First-principles data

Experiment gives BaMn2As2 (tetragonal ThCr2Si2-type, I4/mmm) an ordered moment of 3.88 μB (for Mn, 10 K, neutron powder diffraction). We ran GGA-PBE on BaMn2As2 (barium manganese arsenide) in I4/mmm, no. 139 (ferromagnetic (100) planes stacked antiferromagnetically) and found that its average DOS within approximately ±0.4 eV of the Fermi level is 0.347 states/eV per atom, its largest local magnetic moment (spin contribution) is 3.477 μB and its E − E_FM (FM-initialized reference) is -239.8 meV per Mn atom.

Measurements on TiO2 (rutile, P42/mnm) at ambient pressure find a density of 4.1 g/cm³ (powder). We ran GGA-PBE on rutile titania (pressurized to 4.5 GPa) and found that its volumetric mass density is 4.227 g/cm^3, its average nearest-neighbor distance is 1.952 Å and its shortest interatomic distance involving Ti is 1.952 Å.

We ran PET-OMAD-S (machine-learned potential) on TaVN2 in P3m1, no. 156 and found that its V/N is 11.5 Å³/atom.

We ran GGA-PBEsol on ordered Pd2Si0.5Ge0.5 in P-6m2, no. 187 and found that its V/N is 14.3 Å³/atom.

When TiMo in R-3m, no. 166 is calculated with PET-OMat-S (machine-learned potential), the relative energy E_rel (reference: Cmmm structure) is 251.3 meV/atom.

We ran PBE+D3(BJ) on MgGeN2 (magnesium germanium nitride) in P3m1, no. 156 and found that its enthalpy of formation is -0.45 eV/atom.

When In4ISe2S in Cm, no. 8 is calculated with GGA-PBE, the enthalpy of formation is -0.34 eV/atom.

We ran GGA-PBE on Li7Cu2N3 in R-3m, no. 166 and found that its elastic modulus C44 is 24.19 GPa.

When an isolated sheet of ordered Sn0.75Ge0.25S2 (+3% uniaxial strain along the shortest lattice vector, other dimensions fixed) is calculated with HSE06 hybrid DFT (remark: doubtful: the step to a band edge, which was taken from another method's bands, may not hold here), the ionization potential (IP) is 7.32 eV.

We ran r2SCAN meta-GGA on body-centered cubic zirconium and found that its average DOS within approximately ±0.2 eV of the Fermi level is 1.788 states/eV per atom and its average v_F is 4.100 10⁵ m/s.

When La2Y3LuO9 in Cm, no. 8 ((100)-plane biaxial strain: -2%) is calculated with GGA-PBE, the effective mass of electrons is 1.15 m0.

When In2Bi2Te3 in R-3m, no. 166 is calculated with DFT-LDA, the V/N is 30.6 Å³/atom.

We ran rSCAN on ordered W0.5Mo0.5SSe in P-3m1, no. 164 (remark: doubtful: it includes the strain energy of another functional's geometry) and found that its enthalpy of formation is -0.82 eV/atom.

We ran rev-vdW-DF2 on Ge4SSe3 in Pmc21 (-3% uniaxial strain along [100], other dimensions held) and found that its effective mass of electrons is 0.21 m0.

In experiments on CaCd2Sb2 (P-3m1), the volume is 28.44 Å³/atom (diffraction). We ran GGA-PBE on CaCd2Sb2 in P-3m1 and found that its V/N is 29.5 Å³/atom.

When In5NP3As in Cc, no. 9 (Cc-ordered, unlike-pair fraction 47%) is calculated with PET-OMat-S (machine-learned potential), the V/N is 24.6 Å³/atom.

We ran LAK on Sc2InAl3Cu3O12 in Cm, no. 8 (remark: doubtful: it includes the strain energy of another functional's geometry) and found that its enthalpy of formation is -2.53 eV/atom.

When ZrSnO4 in Cmmm, no. 65 (using the GeSnO4 cell parameters) is calculated with GGA-PBE, the min. optical phonon freq. at Γ (imag. as negative) is -138.6 cm^-1.

In experiments on Cu (Fm-3m), the volume is 11.50 Å³/atom (diffraction). We ran revPBE on fcc copper and found that its V/N is 12.3 Å³/atom.

We ran GGA-PBE on ordered Ga0.5Al0.5As in P3m1, no. 156 (using the GaAlP2 cell parameters) and found that its effective mass of electrons is 0.30 m0.

We ran PET-OMat-S (machine-learned potential) on B2PN in P-4m2 (-2.4% biaxial strain in the (001) plane) and found that its V/N is 8.5 Å³/atom.

Measurements on MgSiO3 (enstatite, Pbca) find a formation enthalpy of -1546.8 kJ/mol (298 K). We ran GGA-PBE on HP-clinoenstatite magnesium metasilicate (remark: doubtful: it includes the strain energy of another functional's geometry) and found that its enthalpy of formation is -2.79 eV/atom.

When Ta3TiC4 in Cmmm is calculated with BLYP, the average DOS within approximately ±0.2 eV of the Fermi level is 0.340 states/eV per atom.

When La2ZnHfO6 in Fm-3m is calculated with GGA-PBEsol, the cell parameter a is 8.020 Å, the volumetric mass density is 7.953 g/cm^3 and the average nearest-neighbor distance is 2.168 Å.